{"compound": "YLuSe2F2", "space_group": "R-3m", "system": "+0.8% biaxial strain in the (0001) plane", "method": "r2SCAN+D3(BJ)", "mean atomic volume [Å³/atom]": 21}
{"compound": "Al3InAs4", "space_group": "Amm2", "method": "GFN1-xTB (tight binding)", "mean atomic volume [Å³/atom]": 22}
{"compound": "BiAuF4", "space_group": "Cmmm", "method": "r2SCAN+D3(BJ)", "mean atomic volume [Å³/atom]": 19}
{"compound": "Nb5Sn3", "space_group": "I4/mcm", "method": "DFT (PBE)", "mean atomic volume [Å³/atom]": 20}
{"compound": "O3-VNaS2", "method": "MACE-MPA-0 (machine-learned potential)", "mean atomic volume [Å³/atom]": 18, "lab value": "VNaS2 (R3m): volume 16.98 Å³/atom (diffraction)"}
{"compound": "HfSn3S8", "space_group": "P2/m", "method": "PET-OMAD-S+D3(BJ) (machine-learned potential)", "mean atomic volume [Å³/atom]": 21}
{"compound": "Ca2TeSe", "space_group": "P4mm", "system": "ordered, space group P4mm, 50% unlike pairs", "method": "PBE+D3(BJ)", "mean atomic volume [Å³/atom]": 28}
{"compound": "alpha-Ti", "space_group": "P63/mmc", "method": "DFT (r2SCAN)", "mean atomic volume [Å³/atom]": 17, "lab value": "volume 17.66 Å³/atom (diffraction)"}
{"compound": "SnCs2Br3I3", "space_group": "Fmm2", "system": "(001) in-plane biaxial strain of +1.5%", "method": "PET-MAD-S 1.6+D3(BJ) (machine-learned potential)", "mean atomic volume [Å³/atom]": 40}
{"compound": "NbOCl3", "space_group": "P-421m", "system": "+1.2% uniaxial strain along [100]", "method": "PET-OMat-S+D3(BJ) (machine-learned potential)", "mean atomic volume [Å³/atom]": 24, "lab value": "unstrained NbOCl3 (P-421m): volume 23.43 Å³/atom (diffraction)"}
{"compound": "Ge2SbGaTe5", "space_group": "P3m1", "method": "DFT-LDA", "mean atomic volume [Å³/atom]": 26}
{"compound": "GeTiO4", "space_group": "F-43m", "system": "(001) in-plane biaxial strain of -4.5%", "method": "DFT (PBE)", "mean atomic volume [Å³/atom]": 23}
{"compound": "Ti3Sr2BaO9", "space_group": "P4/mmm", "method": "PET-OMat-S (machine-learned potential)", "mean atomic volume [Å³/atom]": 13}
{"compound": "SnSiO4", "space_group": "C2", "system": "-3% biaxial strain in the (001) plane", "method": "DFT (PBE)", "mean atomic volume [Å³/atom]": 18}
{"compound": "GeSi3O8", "space_group": "P2/m", "system": "-1.2% uniaxial deformation along [100]", "method": "rigid-ion Morse (force field)", "mean atomic volume [Å³/atom]": 9}
{"compound": "Li2BrCl", "space_group": "R-3m", "method": "PET-MAD-S 1.6+D3(BJ) (machine-learned potential)", "mean atomic volume [Å³/atom]": 18}
{"compound": "scheelite-type TcAgO4", "method": "DFT (PBEsol)", "mean atomic volume [Å³/atom]": 13, "lab value": "volume 13.84 Å³/atom (100 K, diffraction)"}
{"compound": "SnGeO4", "space_group": "P21/c", "method": "DFT (PBEsol)", "mean atomic volume [Å³/atom]": 10}
{"compound": "Na3Sb", "space_group": "Pmm2", "system": "P = 4 GPa", "method": "DFT (PBEsol)", "mean atomic volume [Å³/atom]": 24, "lab value": "Na3Sb (P63/mmc) at ambient pressure: volume 29.48 Å³/atom (diffraction)"}
{"compound": "Hf5Nb3C8", "space_group": "P4/mmm", "method": "PET-MAD-S 1.6 (machine-learned potential)", "mean atomic volume [Å³/atom]": 12}
{"compound": "ZnSnN2", "space_group": "P3m1", "method": "PBE+D3(BJ)", "mean atomic volume [Å³/atom]": 14}
{"compound": "Re2S4Cl5", "space_group": "P1", "method": "r2SCAN+rVV10", "mean atomic volume [Å³/atom]": 26}
{"compound": "GaInAsSb", "space_group": "Pmm2", "system": "-1.2% uniaxial deformation along [100]", "method": "PET-OMAD-S (machine-learned potential)", "mean atomic volume [Å³/atom]": 28}
{"compound": "V2O2Te", "space_group": "I41md", "method": "DFT (PBEsol)", "mean atomic volume [Å³/atom]": 15}